At the PET-OMat-S (machine-learned potential) level, CdMg3Ge2 (Pn-3m, cubic) shows an atomic volume of 22.6 Å³ per atom. Experimentally, CuLaO3 (P4/mmm) has a volume of 11.59 Å³/atom (diffraction). According to DFT-PBEsol, CuLaO3 (Ama2, orthorhombic) has an atomic volume of 13.6 Å³ per atom. According to PET-OMat-S (machine-learned potential), CrMoAs3P (Cm, monoclinic) has an atomic volume of 15.6 Å³ per atom. At the MACE-MPA-0 (machine-learned potential) level, GaCuZr4 (P4/mcc, tetragonal) shows an atomic volume of 19.9 Å³ per atom. At the DFT-r2SCAN level, CdZn3S4 (Pm, monoclinic) shows an atomic volume of 20.9 Å³ per atom. According to vdW-DF-cx, Sn3Ti2S4Se6 (Cm, monoclinic) has an atomic volume of 23.7 Å³ per atom. At the DFT-r2SCAN level, IrNi3Zr2 (R-3m, rhombohedral) shows an atomic volume of 14.5 Å³ per atom. At the DFT-r2SCAN level, Hf4ZnMgO10 (Amm2, orthorhombic) shows an atomic volume of 13.2 Å³ per atom.